Relaxed structures from a DFT study of interstitial Cr in Dy2O3 (Ia-3)

They can include metastable forms and reference structures, such as a clean host or a free molecule. Learned potentials proposed many of the starting structures, and made any amorphous part.

A periodic cell (CrDy32O48, charge +1, net moment 1 μB), relaxed in HSE06 with forces of up to 0.11 eV/Å left:
81
Lattice="0 0 -10.5989 0 10.5989 0 10.5989 0 0" pbc="T T T"
Dy 2.644 2.991 -10.594
Dy 5.296 5.316 -10.597
Dy 10.595 5.292 -10.565
Dy 5.289 10.592 -10.597
Dy 10.563 10.592 -10.589
O 3.793 1.372 -9.558
O 6.762 3.92 -9.587
O 1.508 6.655 -9.538
O 9.006 9.185 -9.416
O 9.536 1.506 -9.227
O 1.042 3.79 -9.209
O 6.467 6.872 -9.191
O 4.218 9.089 -9.245
O 6.64 1.063 -9.094
O 3.922 4.274 -9.106
O 1.36 9.581 -9.122
O 9.188 6.464 -9.008
Dy 5.267 2.654 -8.294
Dy 0.098 7.956 -8.253
Dy 2.977 0.006 -7.96
Dy 7.63 5.182 -7.961
Dy 8.252 0.096 -7.926
Dy 2.306 5.271 -7.927
Cr 7.941 7.938 -7.944
Dy 0.016 2.623 -7.594
Dy 5.185 7.92 -7.633
O 6.694 9.412 -6.879
O 1.361 1.003 -6.781
O 9.242 4.215 -6.793
O 3.923 6.295 -6.765
O 4.241 1.487 -6.678
O 6.346 3.772 -6.66
O 9.415 9.004 -6.696
O 1.065 6.788 -6.642
O 6.876 6.691 -6.47
O 9.121 1.357 -6.3
O 1.49 3.905 -6.329
O 3.775 9.222 -6.349
Dy 2.639 2.286 -5.293
Dy 7.957 2.975 -5.279
Dy 5.319 5.283 -5.298
Dy 10.594 5.285 -5.29
Dy 2.657 7.588 -5.27
Dy 5.288 10.584 -5.322
Dy 10.587 10.559 -5.289
Dy 7.924 8.249 -5.188
O 6.78 1.358 -4.279
O 3.818 3.92 -4.271
O 9.092 6.637 -4.22
O 1.492 9.204 -4.243
O 1.016 1.462 -3.926
O 9.555 3.789 -3.911
O 4.278 6.777 -3.925
O 6.299 9.118 -3.925
O 3.924 1.012 -3.821
O 6.676 4.239 -3.795
O 1.375 6.324 -3.795
O 9.225 9.533 -3.777
Dy 5.29 2.635 -2.997
Dy 0.008 7.923 -2.98
Dy 7.592 0.013 -2.659
Dy 2.995 5.287 -2.648
Dy 8.291 5.264 -2.629
Dy 2.289 10.589 -2.64
Dy 10.593 2.643 -2.291
Dy 5.276 7.954 -2.308
O 9.208 1.04 -1.494
O 1.36 4.266 -1.467
O 6.658 6.343 -1.51
O 3.908 9.552 -1.493
O 6.327 1.488 -1.378
O 4.267 3.815 -1.363
O 9.584 6.759 -1.363
O 1.006 9.1 -1.363
O 6.791 9.239 -1.068
O 1.465 1.357 -1.018
O 9.103 3.919 -1.009
O 3.792 6.672 -1.045
Dy 7.959 7.627 -0.1
Dy 7.925 2.302 -0.01
Dy 2.627 8.288 -0.019

A periodic cell (CrDy32O48, net moment 4 μB), relaxed in HSE06:
81
Lattice="0 0 -10.5989 0 10.5989 0 10.5989 0 0" pbc="T T T"
Dy 2.841 3.035 -10.595
Dy 5.346 5.322 -10.595
Dy 7.944 7.585 -10.593
Dy 2.689 8.249 -10.579
Dy 5.349 10.563 -10.589
Cr 0.412 2.222 -10.13
O 3.94 1.397 -9.625
O 6.815 3.934 -9.552
O 1.523 6.638 -9.543
O 9.052 9.182 -9.486
O 9.444 1.539 -9.158
O 1.016 3.882 -9.189
O 6.349 6.81 -9.22
O 4.248 9.121 -9.229
O 6.698 1.028 -9.09
O 3.969 4.274 -9.089
O 9.24 6.321 -9.117
O 1.344 9.425 -9.111
Dy 5.341 2.636 -8.28
Dy 10.597 7.896 -8.242
Dy 2.88 0.107 -8.065
Dy 2.322 5.286 -7.926
Dy 7.633 5.294 -7.941
Dy 8.294 10.595 -7.902
Dy 5.28 7.976 -7.61
Dy 0.063 2.587 -7.452
O 9.243 4.256 -6.776
O 3.938 6.351 -6.799
O 6.668 9.553 -6.789
O 4.243 1.51 -6.694
O 6.365 3.802 -6.668
O 1.065 6.774 -6.651
O 1.393 0.974 -6.638
O 9.561 9.077 -6.634
O 3.76 9.255 -6.387
O 9.127 1.348 -6.278
O 1.525 3.906 -6.3
O 6.803 6.671 -6.349
Dy 2.677 2.275 -5.262
Dy 7.955 2.994 -5.298
Dy 0.013 5.293 -5.288
Dy 5.31 5.301 -5.313
Dy 2.669 7.628 -5.307
Dy 7.939 8.276 -5.291
Dy 5.265 10.586 -5.332
Dy 0.01 10.554 -5.235
O 6.795 1.364 -4.285
O 3.829 3.92 -4.254
O 9.111 6.657 -4.261
O 1.525 9.213 -4.209
O 1.059 1.478 -3.882
O 9.559 3.799 -3.933
O 4.272 6.803 -3.942
O 6.329 9.1 -3.943
O 3.941 1.027 -3.784
O 6.687 4.259 -3.811
O 1.394 6.326 -3.804
O 9.224 9.51 -3.761
Dy 5.331 2.638 -3.015
Dy 0.02 7.913 -3.008
Dy 3.023 5.298 -2.665
Dy 8.289 5.3 -2.658
Dy 7.601 10.592 -2.672
Dy 2.33 10.593 -2.611
Dy 10.595 2.653 -2.344
Dy 5.308 7.95 -2.32
O 9.233 1.012 -1.498
O 1.414 4.244 -1.506
O 6.684 6.348 -1.507
O 3.954 9.538 -1.487
O 6.345 1.48 -1.389
O 4.349 3.829 -1.396
O 9.56 6.821 -1.374
O 1.096 9.031 -1.383
O 9.087 3.943 -1.063
O 6.84 9.209 -1.065
O 1.496 1.379 -1.02
O 3.826 6.652 -1.047
Dy 10.529 10.338 -0.052
Dy 7.913 2.314 -0.024
Dy 0.028 5.34 -0.036

A periodic cell (CrDy32O48, charge +6), relaxed in HSE06:
81
Lattice="0 0 -10.5989 0 10.5989 0 10.5989 0 0" pbc="T T T"
O 3.817 1.384 -9.569
O 6.785 3.971 -9.637
O 1.475 6.665 -9.518
O 4.17 9.076 -9.284
O 9.521 1.463 -9.237
O 1.062 3.776 -9.228
O 8.672 9.074 -9.2
O 6.632 1.129 -9.084
O 3.941 4.31 -9.144
O 6.714 7.261 -9.082
O 1.333 9.626 -9.129
O 9.087 6.696 -8.664
Dy 5.236 2.689 -8.298
Dy 0.309 7.968 -8.21
Dy 2.99 0.058 -7.979
Dy 7.715 4.984 -7.981
Cr 7.959 7.938 -7.952
Dy 8.211 0.295 -7.937
Dy 2.328 5.238 -7.934
Dy 4.999 7.931 -7.71
Dy 0.082 2.6 -7.613
O 6.829 9.185 -7.253
O 1.376 0.982 -6.767
O 9.286 4.158 -6.826
O 3.989 6.268 -6.785
O 9.205 8.65 -6.826
O 4.254 1.518 -6.681
O 6.397 3.834 -6.676
O 7.283 6.812 -6.714
O 1.143 6.818 -6.632
O 3.841 9.229 -6.394
O 9.13 1.317 -6.276
O 1.501 3.909 -6.344
Dy 2.644 2.312 -5.303
Dy 0.028 5.279 -5.288
Dy 0.07 0.058 -5.198
Dy 5.2 0.059 -5.243
Dy 7.98 2.976 -5.248
Dy 5.242 5.184 -5.243
Dy 2.702 7.602 -5.235
Dy 7.942 8.2 -5.001
O 6.77 1.364 -4.32
O 3.818 3.913 -4.268
O 1.53 9.218 -4.253
O 9.087 6.62 -4.171
O 6.279 9.117 -3.984
O 1.045 1.484 -3.924
O 9.569 3.804 -3.919
O 4.323 6.758 -3.939
O 3.926 1.033 -3.817
O 6.684 4.243 -3.785
O 1.396 6.334 -3.815
O 9.24 9.508 -3.839
Dy 5.307 2.633 -2.99
Dy 0.068 7.923 -2.987
Dy 7.615 0.07 -2.7
Dy 2.991 5.294 -2.669
Dy 8.301 5.225 -2.611
Dy 2.322 10.598 -2.643
Dy 0.01 2.659 -2.322
Dy 5.251 7.966 -2.323
O 9.231 1.049 -1.528
O 1.39 4.259 -1.496
O 6.679 6.385 -1.467
O 3.921 9.557 -1.5
O 6.345 1.488 -1.393
O 4.27 3.807 -1.389
O 0.994 9.133 -1.374
O 9.638 6.773 -1.33
O 3.788 6.671 -1.06
O 6.83 9.273 -1.143
O 1.496 1.378 -1.042
O 9.145 3.928 -0.991
Dy 7.983 7.701 -0.308
Dy 0.069 0.102 -0.068
Dy 7.937 2.312 -0.065
Dy 0.118 5.235 -0.069
Dy 5.246 5.231 -0.117
Dy 2.613 8.287 -0.08
Dy 5.29 0.014 -0.025
Dy 2.67 2.981 -0.009

A periodic cell (CrDy32O48, charge +2, net moment 2 μB), relaxed in HSE06:
81
Lattice="0 0 -10.5989 0 10.5989 0 10.5989 0 0" pbc="T T T"
Dy 2.644 2.993 -10.596
Dy 0.013 5.285 -10.57
Dy 5.287 10.587 -10.597
O 3.791 1.371 -9.562
O 6.752 3.918 -9.602
O 1.498 6.661 -9.529
O 8.927 9.176 -9.354
O 9.527 1.511 -9.224
O 1.044 3.79 -9.207
O 6.508 6.916 -9.178
O 4.207 9.077 -9.248
O 6.637 1.079 -9.088
O 3.921 4.285 -9.112
O 1.35 9.59 -9.125
O 9.16 6.51 -8.931
Dy 5.245 2.656 -8.298
Dy 0.133 7.969 -8.24
Dy 2.977 0.009 -7.963
Dy 7.635 5.102 -7.974
Dy 8.247 0.176 -7.913
Dy 2.306 5.268 -7.924
Cr 7.941 7.938 -7.944
Dy 0.038 2.621 -7.589
Dy 5.15 7.908 -7.647
O 6.723 9.366 -6.956
O 1.363 0.992 -6.775
O 9.246 4.198 -6.799
O 3.934 6.286 -6.762
O 4.24 1.487 -6.681
O 6.356 3.766 -6.663
O 9.375 8.961 -6.709
O 1.077 6.8 -6.639
O 6.957 6.701 -6.533
O 3.785 9.215 -6.358
O 9.131 1.359 -6.285
O 1.493 3.907 -6.326
Dy 2.639 2.285 -5.292
Dy 7.966 2.976 -5.258
Dy 5.314 5.266 -5.289
Dy 10.595 5.289 -5.29
Dy 2.666 7.588 -5.259
Dy 0 10.563 -5.272
Dy 5.271 10.592 -5.318
Dy 7.926 8.244 -5.152
O 6.777 1.353 -4.292
O 3.825 3.92 -4.277
O 9.089 6.638 -4.207
O 1.497 9.202 -4.24
O 1.015 1.462 -3.924
O 9.561 3.797 -3.906
O 4.29 6.767 -3.93
O 6.293 9.114 -3.942
O 3.926 1.007 -3.825
O 6.679 4.238 -3.79
O 1.378 6.321 -3.797
O 9.225 9.523 -3.779
Dy 5.291 2.633 -2.997
Dy 0.02 7.918 -2.975
Dy 7.591 0.019 -2.667
Dy 2.995 5.285 -2.649
Dy 8.292 5.258 -2.621
Dy 2.289 10.591 -2.639
Dy 10.592 2.644 -2.291
Dy 5.264 7.958 -2.312
O 9.204 1.039 -1.498
O 1.357 4.271 -1.463
O 6.657 6.353 -1.509
O 3.905 9.555 -1.491
O 6.321 1.48 -1.382
O 4.269 3.815 -1.364
O 0.994 9.109 -1.358
O 9.59 6.762 -1.346
O 6.794 9.238 -1.082
O 1.459 1.357 -1.012
O 9.106 3.924 -0.997
O 3.787 6.674 -1.048
Dy 7.957 7.633 -0.136
Dy 10.568 0.011 0.001
Dy 7.917 2.301 -0.03
Dy 5.283 5.313 -0.016
Dy 2.618 8.288 -0.029

A periodic cell (CrDy32O48, charge +2, net moment 4 μB), relaxed in HSE06 with forces of up to 0.12 eV/Å left:
81
Lattice="0 0 -10.5989 0 10.5989 0 10.5989 0 0" pbc="T T T"
Dy 2.626 2.985 -10.595
Dy 0.003 5.293 -10.568
Dy 5.289 10.591 -10.593
O 3.789 1.366 -9.563
O 6.742 3.885 -9.61
O 1.488 6.671 -9.519
O 6.343 6.793 -9.276
O 8.915 9.149 -9.331
O 9.539 1.499 -9.218
O 1.029 3.804 -9.207
O 4.202 9.084 -9.249
O 6.649 1.06 -9.074
O 3.908 4.265 -9.118
O 1.351 9.589 -9.121
O 9.126 6.527 -8.931
Dy 5.243 2.643 -8.302
Dy 0.16 7.988 -8.218
Dy 2.978 0.015 -7.96
Dy 7.601 5.101 -7.997
Dy 8.282 0.177 -7.89
Dy 2.305 5.262 -7.927
Cr 7.941 7.938 -7.944
Dy 5.123 7.889 -7.669
Dy 0.041 2.634 -7.585
O 6.757 9.349 -6.956
O 1.376 1.012 -6.769
O 9.234 4.217 -6.813
O 3.933 6.287 -6.766
O 4.254 1.473 -6.68
O 6.344 3.778 -6.669
O 6.968 6.727 -6.556
O 1.081 6.792 -6.638
O 9.539 9.084 -6.611
O 3.796 9.205 -6.368
O 9.141 1.392 -6.277
O 1.494 3.911 -6.324
Dy 2.657 2.292 -5.292
Dy 7.963 2.99 -5.266
Dy 5.317 5.276 -5.286
Dy 10.593 5.286 -5.294
Dy 2.659 7.593 -5.252
Dy 5.28 10.583 -5.319
Dy 0.019 0 -5.246
Dy 7.986 8.285 -5.133
O 6.788 1.348 -4.3
O 3.837 3.924 -4.289
O 9.09 6.645 -4.213
O 1.514 9.215 -4.221
O 1.063 1.508 -3.893
O 9.56 3.797 -3.907
O 4.282 6.771 -3.936
O 6.318 9.101 -3.946
O 3.941 0.998 -3.828
O 6.679 4.241 -3.795
O 1.371 6.321 -3.801
O 9.239 9.536 -3.739
Dy 5.291 2.628 -3.006
Dy 0.031 7.921 -2.967
Dy 7.586 0.022 -2.658
Dy 2.982 5.272 -2.66
Dy 2.301 0.005 -2.628
Dy 8.296 5.256 -2.63
Dy 10.591 2.649 -2.282
Dy 5.253 7.955 -2.321
O 9.204 1.037 -1.493
O 1.342 4.279 -1.46
O 6.643 6.34 -1.55
O 3.913 9.556 -1.488
O 6.323 1.48 -1.381
O 4.221 3.769 -1.395
O 1.002 9.105 -1.352
O 9.565 6.775 -1.342
O 3.769 6.662 -1.068
O 6.792 9.231 -1.076
O 1.446 1.353 -0.999
O 9.094 3.929 -0.988
Dy 7.897 7.592 -0.155
Dy 10.565 0.001 -0.002
Dy 7.92 2.287 -0.022
Dy 5.265 5.278 -0.042
Dy 2.624 8.283 -0.036

A periodic cell (CrDy32O48), relaxed in HSE06 with forces of up to 0.13 eV/Å left:
81
Lattice="0 0 -10.5989 0 10.5989 0 10.5989 0 0" pbc="T T T"
Dy 5.311 5.318 -10.586
Dy 10.585 5.311 -10.58
Dy 5.302 10.594 -10.594
Dy 10.579 10.588 -10.584
O 3.801 1.384 -9.558
O 6.784 3.922 -9.579
O 1.508 6.655 -9.548
O 9.087 9.192 -9.459
O 4.218 9.109 -9.252
O 9.547 1.51 -9.241
O 1.042 3.799 -9.223
O 6.44 6.809 -9.193
O 6.644 1.083 -9.109
O 3.926 4.27 -9.107
O 9.194 6.439 -9.087
O 1.374 9.58 -9.112
Dy 5.285 2.668 -8.292
Dy 0.063 7.937 -8.249
Dy 2.982 0.014 -7.961
Dy 8.251 0.061 -7.961
Dy 7.649 5.236 -7.938
Dy 2.313 5.283 -7.936
Cr 7.949 7.948 -7.949
Dy 0.014 2.631 -7.607
Dy 5.236 7.959 -7.646
O 1.371 1.028 -6.789
O 9.253 4.215 -6.787
O 3.923 6.315 -6.785
O 6.705 9.458 -6.811
O 4.256 1.498 -6.675
O 6.35 3.787 -6.655
O 9.457 9.087 -6.703
O 1.082 6.789 -6.644
O 6.811 6.703 -6.439
O 3.789 9.242 -6.35
O 9.113 1.375 -6.318
O 1.498 3.912 -6.338
Dy 2.65 2.297 -5.293
Dy 7.961 2.982 -5.284
Dy 5.32 5.311 -5.312
Dy 10.596 5.303 -5.304
Dy 2.667 7.605 -5.288
Dy 5.311 10.582 -5.317
Dy 10.587 10.577 -5.311
Dy 7.958 8.249 -5.235
O 6.789 1.371 -4.27
O 3.818 3.931 -4.271
O 1.501 9.221 -4.255
O 9.111 6.643 -4.217
O 1.027 1.482 -3.932
O 9.558 3.801 -3.914
O 4.27 6.788 -3.928
O 6.317 9.111 -3.923
O 3.933 1.027 -3.816
O 6.677 4.254 -3.798
O 1.385 6.338 -3.801
O 9.243 9.546 -3.79
Dy 5.293 2.649 -2.999
Dy 0.016 7.937 -2.984
Dy 7.605 0.008 -2.669
Dy 2.298 0.005 -2.65
Dy 3.001 5.291 -2.648
Dy 8.291 5.29 -2.63
Dy 0.006 2.648 -2.296
Dy 5.284 7.959 -2.315
O 9.22 1.042 -1.501
O 1.366 4.271 -1.482
O 6.654 6.348 -1.509
O 3.914 9.558 -1.498
O 6.341 1.497 -1.384
O 4.271 3.815 -1.365
O 9.581 6.785 -1.375
O 1.028 9.107 -1.37
O 6.787 9.252 -1.081
O 1.482 1.365 -1.027
O 9.106 3.926 -1.03
O 3.797 6.675 -1.043
Dy 7.938 7.645 -0.064
Dy 7.939 2.315 -0.013
Dy 2.647 2.999 -0.004
Dy 2.632 8.293 -0.01

A periodic cell (CrDy32O48, charge +1, net moment 3 μB), relaxed in HSE06:
81
Lattice="0 0 -10.5989 0 10.5989 0 10.5989 0 0" pbc="T T T"
Dy 2.62 2.984 -10.59
Dy 10.587 5.302 -10.559
Dy 5.292 10.592 -10.589
Dy 10.554 10.58 -10.591
O 3.788 1.366 -9.56
O 6.744 3.882 -9.609
O 1.495 6.664 -9.526
O 8.974 9.167 -9.385
O 6.302 6.748 -9.291
O 9.551 1.499 -9.222
O 1.025 3.807 -9.206
O 4.214 9.096 -9.245
O 6.653 1.046 -9.079
O 3.907 4.251 -9.116
O 1.351 9.58 -9.117
O 9.142 6.484 -8.999
Dy 5.264 2.642 -8.299
Dy 0.106 7.972 -8.228
Dy 2.974 0.006 -7.957
Dy 7.593 5.168 -7.999
Dy 8.29 0.109 -7.888
Dy 2.309 5.271 -7.93
Cr 7.941 7.938 -7.944
Dy 5.178 7.905 -7.66
Dy 0.019 2.636 -7.588
O 6.74 9.392 -6.888
O 1.377 1.026 -6.771
O 9.229 4.232 -6.808
O 3.932 6.296 -6.77
O 4.259 1.471 -6.681
O 6.332 3.778 -6.665
O 1.069 6.78 -6.642
O 9.581 9.128 -6.596
O 6.909 6.709 -6.502
O 3.789 9.212 -6.361
O 9.139 1.395 -6.278
O 1.495 3.911 -6.327
Dy 2.663 2.294 -5.297
Dy 7.953 2.991 -5.284
Dy 5.328 5.296 -5.296
Dy 10.591 5.285 -5.298
Dy 2.654 7.598 -5.272
Dy 5.295 10.574 -5.329
Dy 0.018 0.01 -5.248
Dy 7.983 8.288 -5.167
O 6.791 1.35 -4.29
O 3.835 3.927 -4.29
O 9.094 6.647 -4.222
O 1.517 9.219 -4.218
O 1.074 1.52 -3.888
O 9.556 3.791 -3.91
O 4.266 6.78 -3.934
O 6.324 9.1 -3.934
O 3.945 0.999 -3.826
O 6.678 4.243 -3.795
O 1.368 6.325 -3.802
O 9.239 9.543 -3.741
Dy 5.294 2.629 -3.011
Dy 0.024 7.928 -2.969
Dy 7.587 0.015 -2.654
Dy 2.98 5.272 -2.663
Dy 2.304 0.005 -2.626
Dy 8.295 5.263 -2.634
Dy 10.589 2.648 -2.277
Dy 5.259 7.948 -2.319
O 9.205 1.034 -1.493
O 1.339 4.279 -1.462
O 6.643 6.334 -1.547
O 3.915 9.552 -1.487
O 6.326 1.486 -1.378
O 4.209 3.757 -1.4
O 9.559 6.777 -1.354
O 1.017 9.096 -1.354
O 3.767 6.657 -1.07
O 6.788 9.229 -1.066
O 1.449 1.351 -0.998
O 9.091 3.928 -0.998
Dy 7.9 7.588 -0.121
Dy 7.929 2.286 -0.005
Dy 5.266 5.267 -0.04
Dy 2.63 8.278 -0.016

A periodic cell (CrDy32O48, charge +1, net moment 5 μB), relaxed in HSE06:
81
Lattice="0 0 -10.5989 0 10.5989 0 10.5989 0 0" pbc="T T T"
Dy 0.002 5.283 -10.582
Dy 5.297 10.582 -10.588
O 3.796 1.362 -9.557
O 6.766 3.902 -9.58
O 1.516 6.658 -9.546
O 9.067 9.211 -9.497
O 9.544 1.512 -9.223
O 1.044 3.788 -9.217
O 6.375 6.805 -9.225
O 4.227 9.086 -9.228
O 6.657 1.052 -9.091
O 3.922 4.257 -9.102
O 9.219 6.375 -9.075
O 1.375 9.573 -9.118
Dy 5.266 2.636 -8.294
Dy 0.122 7.952 -8.285
Dy 2.979 0.01 -7.95
Dy 7.598 5.159 -7.961
Dy 8.284 0.118 -7.926
Dy 2.305 5.268 -7.937
Cr 7.941 7.936 -7.943
Dy 0.018 2.641 -7.593
Dy 5.162 7.924 -7.602
O 1.361 1.021 -6.785
O 9.225 4.225 -6.797
O 3.908 6.304 -6.77
O 6.664 9.501 -6.812
O 4.239 1.49 -6.67
O 6.339 3.765 -6.664
O 1.056 6.79 -6.659
O 9.508 9.072 -6.662
O 6.816 6.665 -6.391
O 9.117 1.375 -6.308
O 1.487 3.915 -6.33
O 3.767 9.218 -6.341
Dy 2.64 2.295 -5.286
Dy 7.949 2.977 -5.274
Dy 5.304 5.28 -5.288
Dy 10.585 5.294 -5.299
Dy 2.64 7.588 -5.268
Dy 0 10.578 -5.284
Dy 5.282 10.594 -5.305
Dy 7.929 8.284 -5.164
O 6.784 1.357 -4.264
O 3.804 3.917 -4.26
O 9.089 6.654 -4.23
O 1.496 9.212 -4.24
O 1.032 1.482 -3.919
O 9.555 3.793 -3.92
O 4.262 6.781 -3.926
O 6.307 9.112 -3.909
O 3.919 1.027 -3.802
O 6.669 4.237 -3.793
O 1.365 6.324 -3.799
O 9.222 9.541 -3.769
Dy 5.284 2.636 -2.99
Dy 0.013 7.932 -2.981
Dy 7.59 0.014 -2.642
Dy 2.987 5.279 -2.648
Dy 8.292 5.263 -2.646
Dy 2.297 10.597 -2.64
Dy -0.001 2.642 -2.298
Dy 5.271 7.945 -2.307
O 9.214 1.04 -1.495
O 1.365 4.251 -1.486
O 6.66 6.335 -1.52
O 3.918 9.552 -1.49
O 6.327 1.485 -1.368
O 4.252 3.796 -1.369
O 9.576 6.764 -1.379
O 1.022 9.095 -1.362
O 6.794 9.222 -1.058
O 1.48 1.36 -1.029
O 9.098 3.92 -1.024
O 3.788 6.664 -1.048
Dy 7.954 7.593 -0.124
Dy 7.934 2.3 -0.014
Dy 2.644 2.983 -0.003
Dy 5.284 5.298 -0.004
Dy 2.644 8.289 -0.02
Dy 10.578 10.596 0

A periodic cell (CrDy32O48, charge +6), relaxed in DD-RSH-CAM with forces of up to 0.13 eV/Å left:
81
Lattice="0 0 -10.5989 0 10.5989 0 10.5989 0 0" pbc="T T T"
O 3.82 1.386 -9.565
O 6.782 3.973 -9.634
O 1.466 6.664 -9.516
O 4.166 9.082 -9.284
O 9.52 1.454 -9.237
O 1.064 3.779 -9.228
O 8.655 9.059 -9.18
O 6.632 1.133 -9.09
O 3.942 4.306 -9.146
O 6.734 7.28 -9.068
O 1.331 9.623 -9.131
O 9.073 6.716 -8.646
Dy 5.239 2.69 -8.295
Dy 0.309 7.967 -8.204
Dy 2.986 0.057 -7.978
Dy 7.722 4.983 -7.98
Cr 7.958 7.938 -7.952
Dy 8.204 0.294 -7.939
Dy 2.332 5.238 -7.935
Dy 5 7.933 -7.716
Dy 0.079 2.6 -7.615
O 6.843 9.165 -7.272
O 1.376 0.985 -6.765
O 9.286 4.154 -6.82
O 3.992 6.271 -6.783
O 9.184 8.634 -6.841
O 4.253 1.515 -6.682
O 6.4 3.843 -6.674
O 7.302 6.825 -6.734
O 1.147 6.813 -6.632
O 3.85 9.229 -6.396
O 9.133 1.314 -6.28
O 1.499 3.908 -6.349
Dy 2.644 2.314 -5.304
Dy 0.029 5.278 -5.288
Dy 0.073 0.066 -5.191
Dy 5.194 0.062 -5.236
Dy 7.979 2.971 -5.248
Dy 5.234 5.179 -5.241
Dy 2.703 7.603 -5.238
Dy 7.943 8.194 -5.001
O 6.767 1.363 -4.316
O 3.818 3.909 -4.263
O 1.527 9.217 -4.251
O 9.092 6.62 -4.167
O 6.282 9.12 -3.986
O 1.05 1.486 -3.921
O 9.565 3.807 -3.918
O 4.32 6.756 -3.939
O 3.922 1.037 -3.816
O 6.685 4.242 -3.789
O 1.396 6.339 -3.817
O 9.241 9.506 -3.847
Dy 5.308 2.632 -2.989
Dy 0.067 7.925 -2.983
Dy 7.618 0.067 -2.701
Dy 2.989 5.295 -2.671
Dy 8.299 5.228 -2.61
Dy 2.323 10.597 -2.642
Dy 0.009 2.659 -2.324
Dy 5.253 7.965 -2.326
O 9.23 1.051 -1.524
O 1.393 4.255 -1.496
O 6.679 6.387 -1.458
O 3.92 9.552 -1.498
O 6.349 1.486 -1.394
O 4.266 3.807 -1.392
O 0.998 9.135 -1.373
O 9.635 6.771 -1.327
O 3.791 6.671 -1.062
O 6.825 9.273 -1.147
O 1.497 1.381 -1.046
O 9.148 3.929 -0.995
Dy 7.982 7.708 -0.308
Dy 0.076 0.108 -0.071
Dy 7.938 2.316 -0.064
Dy 0.123 5.232 -0.076
Dy 5.244 5.225 -0.122
Dy 2.613 8.285 -0.077
Dy 5.29 0.013 -0.026
Dy 2.67 2.979 -0.007

A periodic cell (CrDy32O48, charge +6, net moment 2 μB), relaxed in DD-RSH-CAM with forces of up to 0.24 eV/Å left:
81
Lattice="0 0 -10.5989 0 10.5989 0 10.5989 0 0" pbc="T T T"
O 3.821 1.379 -9.568
O 6.778 3.939 -9.627
O 1.465 6.662 -9.531
O 4.163 9.077 -9.289
O 9.511 1.481 -9.223
O 1.06 3.78 -9.24
O 8.807 9.142 -9.17
O 6.629 1.111 -9.096
O 3.941 4.307 -9.132
O 6.641 7.125 -9.092
O 1.359 9.62 -9.134
O 9.017 6.769 -8.613
Dy 5.232 2.669 -8.297
Dy 0.309 7.979 -8.209
Dy 2.992 0.058 -7.977
Dy 7.694 4.945 -7.972
Dy 8.215 0.313 -7.908
Dy 2.311 5.236 -7.939
Cr 7.806 7.827 -7.95
Dy 4.934 7.89 -7.724
Dy 0.081 2.616 -7.61
O 6.838 9.124 -7.346
O 9.225 8.836 -6.95
O 1.391 1.006 -6.777
O 9.284 4.171 -6.813
O 3.94 6.257 -6.763
O 4.263 1.499 -6.671
O 6.398 3.808 -6.671
O 7.166 6.773 -6.695
O 1.121 6.821 -6.621
O 3.847 9.217 -6.392
O 9.154 1.347 -6.266
O 1.496 3.919 -6.342
Dy 2.656 2.331 -5.306
Dy 5.261 5.202 -5.257
Dy 0.027 5.282 -5.279
Dy 0.094 0.07 -5.218
Dy 5.178 0.057 -5.217
Dy 7.983 2.971 -5.234
Dy 2.689 7.598 -5.22
Dy 7.973 8.232 -5.049
O 6.771 1.351 -4.314
O 3.838 3.924 -4.269
O 9.087 6.651 -4.186
O 1.529 9.223 -4.241
O 6.322 9.101 -3.999
O 1.059 1.493 -3.928
O 9.57 3.814 -3.911
O 4.324 6.761 -3.939
O 9.257 9.523 -3.869
O 3.924 1.048 -3.806
O 6.693 4.25 -3.787
O 1.394 6.342 -3.796
Dy 5.316 2.646 -2.984
Dy 0.064 7.937 -2.978
Dy 7.63 0.059 -2.695
Dy 3.009 5.295 -2.669
Dy 2.322 0.005 -2.635
Dy 8.309 5.237 -2.621
Dy 0.01 2.65 -2.325
Dy 5.268 7.957 -2.335
O 9.238 1.04 -1.517
O 1.404 4.245 -1.508
O 6.697 6.387 -1.453
O 3.933 9.545 -1.516
O 6.352 1.47 -1.402
O 4.281 3.815 -1.379
O 0.994 9.145 -1.368
O 9.626 6.778 -1.322
O 3.811 6.673 -1.061
O 6.858 9.261 -1.117
O 1.499 1.385 -1.038
O 9.147 3.93 -0.998
Dy 7.973 7.67 -0.283
Dy 7.935 2.307 -0.069
Dy 0.139 5.225 -0.1
Dy 5.26 5.237 -0.091
Dy 2.615 8.286 -0.087
Dy 5.293 0.007 -0.025
Dy 0.081 0.112 -0.041
Dy 2.683 2.979 -0.007
